Calculated properties

Formula & Symmetry & System & expt. & Method & Remark & Result \\
\hline
MAX-phase CGaMo$_2$ & - & Zn substituting for Ga, 1 in 8 & - & vdW-DF3-opt2 & - & density of states N(E) averaged over approximately E$_F$ ± 0.4 eV 0.587 states/eV per atom \\
CaCuSb & P63/mmc & neutral H interstitial, 24-atom cell & - & DFT-PBEsol & doubtful: the average over energy may be far from the value at the Fermi level itself, and can even change the other way & density of states N(E) averaged over approximately E$_F$ ± 0.4 eV 0.172 states/eV per atom \\
AuC$_2$SnZr$_4$ & P$\bar{6}$m2 & neutral vacancy on the C sublattice, 32-atom cell & - & DFT-HSE06 & - & density of states N(E) averaged over approximately E$_F$ ± 0.4 eV 0.453 states/eV per atom \\
Pb$_2$S$_3$SeSn$_2$ & R$\bar{3}$m & - & - & DFT (LDA) & doubtful: it includes the strain energy of another functional's geometry & ΔH$_f$ -0.5 eV atom⁻¹ \\
CoHf$_{12}$Pt$_3$ & Fm$\bar{3}$ & - & - & DFT-PBEsol & - & mean atomic volume 19 Å3/atom \\
Al$_3$As$_2$Ga$_5$N$_6$ & P3m1 & - & - & DFT-HSE06 & - & density of states N(E) averaged over approximately E$_F$ ± 0.4 eV 0.075 states/eV per atom \\
Cu3Au-type Pt$_3$V & - & - & saturation moment per atom 0.025 μB (4.2 K, high-field magnetization to 150 kOe) & DFT-HSE06 & - & total magnetic moment per atom 0.4 μ_B/atom \\
double perovskite Ca$_2$FeO$_6$Sb & - & neutral Sb-on-Fe antisite, 40-atom cell, from the pure elements & - & DFT-r2SCAN & not the ground state & formation energy E$_f$ 1.9 eV \\
Ni$_2$SSe$_3$ & - & neutral vacancy on the S sublattice in a sheet, 36-atom cell, from the pure elements & - & DFT-r2SCAN & - & formation energy E$_f$ 1.0 eV \\
O$_2$Ru & P4$_2$/mnm & P substituting for Ru, 25% P & - & DFT-HSE06 & - & density of states N(E) averaged over approximately E$_F$ ± 0.4 eV 0.162 states/eV per atom \\
GaLa$_3$O$_6$ & Cmc2$_1$ & H substituting for O (site 1 of 4), 1 in 24 & - & r²SCAN+rVV10 & - & cell spin magnetic moment 1 Bohr magnetons; maximum atom-resolved spin moment 0.082 Bohr magnetons \\
S$_2$Th & Fm$\bar{3}$m & neutral vacancy on the S sublattice, 48-atom cell & - & DFT (LDA) & - & calculated maximum gap around the Fermi energy 2.032 eV; calculated E$_{LUMO}$ − E$_{HOMO}$ 0.117 eV \\